Computed values

According to HSE06, trigonal NbZr5C6 in P-3m1, no. 164 (cell parameters taken from NbTi5C6) has a computed E_gap of 0.00 eV.

At the r2SCAN level, trigonal GaBP2 in P3m1, no. 156 (+1% uniaxial deformation along [1-100]) shows a unit-cell parameter a of 3.531 angstrom, a c lattice constant of 5.915 angstrom, a volumetric mass density of 3.727 g/cc, a mean distance to the closest neighbouring atom of 2.083 angstrom, a minimum distance from B to its nearest neighbors of 1.980 angstrom and a maximum first-shell bond length around boron of 2.139 angstrom.

At the PBEsol level, monoclinic Li2AlIrO4 in P2/m, no. 10 (biaxially strained by -2% in the (100) plane) shows a volume per atom of 8.7 A^3/atom.

According to r2SCAN, triclinic Zn3CdO2SeS in P1, no. 1 has a volume per atom of 16.9 A^3/atom.

According to r²SCAN+SOC, orthorhombic Ag3Sn has a density of states within about 0.2 eV of the Fermi energy of 0.252 states/eV per atom.

At the EAM (force field) level, tetragonal Ta2AgAl in I4/mmm, no. 139 (remark: doubtful: it relaxed to a cell whose proportions differ from the given one's by over 8%; without LO-TO splitting) shows a highest-frequency Γ mode without LO–TO splitting of 274 1/cm.

According to PBEsol, tetragonal BaMg2Bi2 in I4/mmm, no. 139 has a formation energy per atom of -0.63 eV/atom.

At the LDA level, BeHgS2 in R3m shows an effective mass of electrons of 0.13 m0.

At the BEEF-vdW level, SrAgO2 in P4/mmm (+1.6% uniaxial strain along [001]) shows a density of states within about 0.2 eV of the Fermi energy of 0.170 states/eV per atom, an average Fermi velocity of 7.734 10⁵ m/s, an energy difference ΔE with respect to the unstrained lattice of 1.334 meV/atom and a uniaxial stress (tension positive) of 1.898 GPa.

At the PBEsol level, hexagonal Sc5In in P-62m, no. 189 shows an intrinsic resistivity at 300 K of 128.0 uOhm cm.

At the HISS level, trigonal K4SeSO6 in P3m1, no. 156 (biaxially strained by -3% in the (0001) plane) shows a computed E_gap of 6.48 eV.

According to r²SCAN+SOC, chalcopyrite copper indium ditelluride has a volume per atom of 30.3 A^3/atom. Experiment gives it a volume of 29.33 Å³/atom (diffraction).

At the PET-MAD-S 1.6 (machine-learned potential) level, rhombohedral BaSrTe2 in R-3m, no. 166 shows a lattice thermal conductivity at 300 K, averaged over x, y and z of 5.912 W/(m K), a 300 K lattice thermal conductivity (LTC) transverse to the c axis of 5.726 W/(m K), a lattice thermal conductivity parallel to c (300 K) of 6.285 W/(m K) and an average lattice thermal conductivity of the isotopically pure crystal at 300 K of 6.070 W/(m K).

At the r2SCAN level, orthorhombic SrPbO3 in Pnma shows a volumetric mass density of 7.714 g/cc, a mean distance to the closest neighbouring atom of 2.241 angstrom, a unit-cell parameter a of 6.013 angstrom, a b-axis length of 8.356 angstrom, a c lattice constant of 5.875 angstrom and a Pb–neighbour distance averaged over the 6 closest atoms of 2.179 angstrom. As measured, it has a density of 7.828 g/cm³ (perovskite, from unit-cell volume) and a = 5.951 Å (powder X-ray diffraction, on the paper's own axes).

At the r²SCAN+SOC level, tetragonal HfPtPdCu in I-4m2, no. 119 (biaxially strained by +1.6% in the (001) plane) shows a volume per atom of 15.5 A^3/atom.

According to r2SCAN, rhombohedral Zn2GaAl3O8 in R-3m, no. 166 (biaxially strained by -1.2% in the (0001) plane) has a minimum optical phonon frequency ω_min at the Γ point (imaginary modes negative) of 188.8 1/cm, a lattice thermal conductivity at 300 K, averaged over x, y and z of 29.87 W/(m K), a 300 K lattice thermal conductivity (LTC) transverse to the c axis of 29.27 W/(m K), a lattice thermal conductivity parallel to c (300 K) of 31.07 W/(m K) and an average lattice thermal conductivity of the isotopically pure crystal at 300 K of 30.65 W/(m K).

According to HSE06, Cd5STe4 in R3m (remark: without LO-TO splitting) has a highest-frequency Γ mode without LO–TO splitting of 268 1/cm.

According to LDA, monoclinic AlSeF in C2/m, no. 12 has a computed E_gap of 3.07 eV.

At the MACE-MPA-0 (machine-learned potential) level, trigonal Nb3Co2Cu in P-3m1, no. 164 (-2% uniaxial deformation along [11-20]) (remark: without LO-TO splitting) shows a highest-frequency Γ mode without LO–TO splitting of 259 1/cm.

At the r²SCAN+D4 level, Be2Zn2SeTe3 in Cm shows a mean electronic dielectric constant ε∞ of 7.102 and a static refractive index n(0) averaged over directions of 2.665.

According to vdW-DF3-opt2, tetragonal niobium monoarsenide in I4_1md, no. 109 (biaxially strained by -1% in the (110) plane) has a minimum optical phonon frequency ω_min at the Γ point (imaginary modes negative) of 149.1 1/cm.

According to PBEsol, tetragonal TiAuZn2 in P4/mmm, no. 123 has a minimum optical phonon frequency ω_min at the Γ point (imaginary modes negative) of 96.06 1/cm.

According to r2SCAN, monoclinic Ag2In2Zr2Te3Se3 in Pm, no. 6 has a hole conductivity effective mass (directional harmonic mean) of 0.518 m0, a highest Γ-point phonon frequency of the simulation cell of 218.4 1/cm and a formation energy referenced to the P21/m phases of AgInZrTe3 and AgInZrSe3 of 31.15 meV/atom.

At the HSE06 level, CaZnAsN in P4/nmm shows a minimum optical phonon frequency ω_min at the Γ point (imaginary modes negative) of -156.1 1/cm.